How well do first-principles methods describe C10H16N2O8 (P-1)?

Volume
- calculated, r2SCAN+rVV10: 8.29 Å³/atom
- lab: 8.77 Å³/atom (293 K, diffraction)